MgCd2ZnTe3Se [P1] was studied in PBE0@PBE, where its calculated energy band gap equals 2.59 eV.
Within HSE06@PBE, GaAlBAs3(11-20) surface [P3m1] (film thickness 3.8 Å) is found to have a calculated energy band gap of 2.35 eV.
Experimentally, WSSe (P3m1) has an optical gap of 1.9 eV (film, 1 layer, 0 K, photoluminescence). A sheet of WSSe [P-3m1] (1 layer) was studied in HSE06@PBE, where its calculated energy band gap equals 2.28 eV.
Experimentally, bulk HfO2 (monoclinic, P21/c) has a band gap of 5.54 eV (single crystal, optical measurement quoted from earlier work). Within HSE06@PBE, t-HfO2(100) surface (film thickness 5.4 Å) is found to have a calculated energy band gap of 4.29 eV.
As measured, Sr2MgMoO6 (I4/m) has a band gap of 2.7 eV (powder, diffuse reflectance). Within r2SCAN+rVV10, tetragonal Sr2MgMoO6 is found to have a calculated energy band gap of 2.57 eV.
Within HSEsol, In4AlAs2Sb3(11-20) surface [R3m] (film thickness 4.5 Å) is found to have a calculated energy band gap of 1.84 eV.
ordered Sc0.5Al0.5N(11-20) surface [P3m1] (film thickness 6.7 Å) was studied in HSE, where its calculated energy band gap equals 3.24 eV.
InGa2As3(100) surface [Imm2] (film thickness 10.2 Å) was studied in GGA-PBE, where its calculated energy band gap equals 0.79 eV.
As measured, MoSeS (P3m1) has an optical gap of 1.68 eV (film, 1 layer, photoluminescence). MoSeS [Pm] was studied in HSE06@PBE, where its calculated energy band gap equals 1.16 eV.
Within GGA-PBE, ScTaPt2(010) surface [Amm2] (film thickness 8.7 Å) is found to have a calculated energy band gap of 0.00 eV.
Within GGA-PBEsol, ScBN2 [P3m1] is found to have a calculated energy band gap of 1.94 eV.
WMo2S3Se3 [Cm] was studied in PBE+D3(BJ), where its calculated energy band gap equals 0.75 eV.
Within DFT-LDA, MgCdZn2Sn2O8 [C2/m] is found to have a calculated energy band gap of 0.48 eV.
When bulk Ga2O3 (α, corundum, R-3c) is measured, the band gap is 5.1 eV. Within HSE06@PBE, alpha-Ga2O3(0001) surface [R-3c] (film thickness 9.1 Å) is found to have a calculated energy band gap of 4.29 eV.
In experiments on Cd0.5Zn0.5S0.5Se0.5 (wurtzite, P63mc), the band gap is 2.43 eV (film, 300 K, optical transmission). Within HSE06@PBE, CdZnSSe(11-20) surface [R3m] (film thickness 6.0 Å) is found to have a calculated energy band gap of 2.78 eV.
In experiments on Mg0.25Zn0.75O (alloy, wurtzite, P63mc), the band gap is 3.8 eV (film, 300 K, optical absorption). ordered Mg0.25Zn0.75O(11-20) surface [R3m] (film thickness 8.1 Å) was studied in GGA-PBEsol, where its calculated energy band gap equals 1.55 eV.
In the lab, bulk CaBi2 (Cmcm) shows a band gap of 0 eV (a metal, no gap). CaBi2(001) surface [Cmcm] (film thickness 6.8 Å) was studied in AM05, where its calculated energy band gap equals 0.00 eV.
Within HSE06@PBE, a sheet of Mo2Te3S [Cm] (1 layer) is found to have a calculated energy band gap of 1.57 eV.
ReCoP [Pnma] was studied in GGA-PBEsol, where its calculated energy band gap equals 0.00 eV.
Within GGA-PBE, a (11-20) thin film of VN (~8 Å thick) (remark: doubtful) is found to have a calculated energy band gap of 0.00 eV.
As measured, C (diamond, Fd-3m) has a band gap of 5.4 eV (298 K). Within r²SCAN, lonsdaleite (C) is found to have a calculated energy band gap of 3.58 eV.
An isolated sheet of Ge2Si [I4/mmm] (layer count 2) was studied in rev-vdW-DF2, where its calculated energy band gap equals 0.00 eV.
As measured, InSe (γ (InSe-I)) has a band gap of 1.27 eV (298 K). monoclinic InSe [C2/m] was studied in PBE+D3, where its calculated energy band gap equals 1.00 eV.
Within WC, Ti3Co2NiSi2Ge [Pm] is found to have a calculated energy band gap of 0.00 eV.
Measurements on ZrO2 (P42/nmc) find a band gap of 5.8 eV (tetragonal). Within r²SCAN, ZrO2 [P42/nmc] is found to have a calculated energy band gap of 4.60 eV.
Experiment gives bulk BaZn2As2 (tetragonal ThCr2Si2-type (beta), I4/mmm) a band gap of 0.23 eV (ceramic, four-probe dc conductivity). Within r²SCAN, the (101) surface of β-BaZn2As2 [I4/mmm] (7.8 Å film) is found to have a calculated energy band gap of 0.98 eV.
Within GGA-PBEsol, Ga5AlP6(010) surface [Cm] (film thickness 5.8 Å) is found to have a calculated energy band gap of 0.30 eV.
monoclinic ZnWO4(010) surface (film thickness 17.5 Å) was studied in vdW-DF-cx, where its calculated energy band gap equals 2.91 eV.
In the lab, PtSe2 (1T monolayer, P-3m1) shows a band gap of 1.79 eV (monolayer, film, scanning tunneling spectroscopy). An isolated sheet of CdI2-type PtSe2 (1 layer thick) was studied in DFT-LDA, where its calculated energy band gap equals 1.27 eV.
ordered Cd0.5Zn0.5Te [P3m1] was studied in GGA-PBEsol, where its calculated energy band gap equals 0.70 eV.
Sc3TaO7 [C2221] was studied in r²SCAN, where its calculated energy band gap equals 3.91 eV.
Within DFT-LDA, an isolated sheet of MoPI [P63mc] (layer count 2) is found to have a calculated energy band gap of 0.00 eV.